How well do first-principles methods describe BaCd2Ge2 (I4/mmm)?

### Volume
| source | value | notes |
|---|---|---|
| DFT-PBEsol | 24.28 Å³/atom | calculated |
| WC | 24.3 Å³/atom | calculated |
| DFT-r2SCAN | 25.13 Å³/atom | calculated |
| r²SCAN+rVV10 | 24.65 Å³/atom | calculated |
| MACE-MPA-0 (machine-learned potential) | 25.7 Å³/atom | calculated |
| BEEF-vdW | 26.67 Å³/atom | calculated |
| lab | 25.03 Å³/atom | 298 K, diffraction |

### Lattice constant c
| source | value | notes |
|---|---|---|
| DFT-PBEsol | 11.24 Å | calculated |
| lab | 11.44 Å | 298 K, diffraction |

### Lattice constant a
| source | value | notes |
|---|---|---|
| DFT-PBEsol | 4.647 Å | calculated |
| lab | 4.678 Å | 298 K, diffraction |